Calculated properties

In experiments on Ge1 Li2 O3 (Cmc21), the optical gap is 6.0 eV. HSE06@PBE predicts that Ge1 Li2 O3 in #36 has a calculated band gap of 5.6 eV. HSE06 hybrid DFT gives RhCo3Ni2Cu6 in I4/mmm a calculated band gap of 0.0 eV. SCAN+rVV10 predicts that the magnesium beryllium cadmium selenide MgBeCd$_{4}$Se$_{6}$ in #156 (keeping the MgBeZn$_{4}$Se$_{6}$ lattice) has a calculated band gap of 1.6 eV. MN15 predicts that BeCd2HgS4 in I-42m has a calculated band gap of 3.6 eV.